Simulation summary

Mo₃Nb₅ (space group P4/mmm), +2% biaxial strain parallel to (100), zero out-of-plane strain
functional: HISS
near-Fermi-level density of states (DOS, window half-width ≈ 0.2 eV): 0.769 states/eV per atom
strain-induced change in total energy: 21.09 meV atom⁻¹
average in-plane stress (tensile positive): 9.472 GPa

Sn₅GeSi₃C (space group Cm), pressurized to 0.5 GPa
functional: DFT-r2SCAN
near-Fermi-level density of states (DOS, window half-width ≈ 0.2 eV): 0.048 states/eV per atom

CsCl-type InPd, -1% (111) biaxial strain
functional: r²SCAN+rVV10
near-Fermi-level density of states (DOS, window half-width ≈ 0.2 eV): 0.305 states/eV per atom
average electron speed at the Fermi level: 11.27 10⁵ m/s
strain-induced change in total energy: 2.197 meV atom⁻¹
average in-plane stress (tensile positive): -2.336 GPa

tetragonal perovskite RuSrO₃ (space group I4/mcm), +0.5% (110) biaxial strain
functional: WC
near-Fermi-level density of states (DOS, window half-width ≈ 0.2 eV): 0.522 states/eV per atom
near-E_F spin polarization: -15.38 %
highest spin moment of any atom: 1.055 Bohr magnetons
measured: unstrained RuSrO3 (Pnma): ordered moment 1.4 μB (for Ru, neutron powder diffraction)

MnSi2 (space group P6222)
functional: DFT-PBEsol
near-Fermi-level density of states (DOS, window half-width ≈ 0.2 eV): 0.388 states/eV per atom
near-E_F spin polarization: 76.51 %
modulus of rigidity (Hill average): 107.2 GPa
polycrystalline Young's modulus (Hill): 274.3 GPa
C11: 387.5 GPa
C12: 87.79 GPa

GaCuPt₂ (space group P4/mmm)
functional: TPSS
near-Fermi-level density of states (DOS, window half-width ≈ 0.2 eV): 0.203 states/eV per atom
average electron speed at the Fermi level: 5.796 10⁵ m/s

AuTaTi (space group P4/nmm)
functional: DFT-HSE06
near-Fermi-level density of states (DOS, window half-width ≈ 0.2 eV): 0.633 states/eV per atom

PdRh₃ (space group I4/mmm)
functional: BLYP
near-Fermi-level density of states (DOS, window half-width ≈ 0.2 eV): 1.807 states/eV per atom
average electron speed at the Fermi level: 3.037 10⁵ m/s

L12 AlNi₃, +0.8% (001) biaxial strain
functional: DFT-PBEsol
near-Fermi-level density of states (DOS, window half-width ≈ 0.2 eV): 0.901 states/eV per atom
average electron speed at the Fermi level: 2.374 10⁵ m/s
near-E_F spin polarization: -38.70 %
highest spin moment of any atom: 0.260 Bohr magnetons
strain-induced change in total energy: 0.953 meV atom⁻¹
average in-plane stress (tensile positive): 1.696 GPa
measured: unstrained AlNi3 (cubic Cu3Au type (L1_2), Pm-3m): ordered moment 0.075 μB (for Ni, magnetisation)

CuPd2In3 (space group P4/mmm)
functional: WC
near-Fermi-level density of states (DOS, window half-width ≈ 0.2 eV): 0.335 states/eV per atom

Al₆LuY (space group P-6m2)
functional: HISS+SOC
remark: doubtful
near-Fermi-level density of states (DOS, window half-width ≈ 0.2 eV): 0.255 states/eV per atom

SnGe (space group P-3m1)
functional: SCAN
near-Fermi-level density of states (DOS, window half-width ≈ 0.2 eV): 0.213 states/eV per atom
average electron speed at the Fermi level: 4.492 10⁵ m/s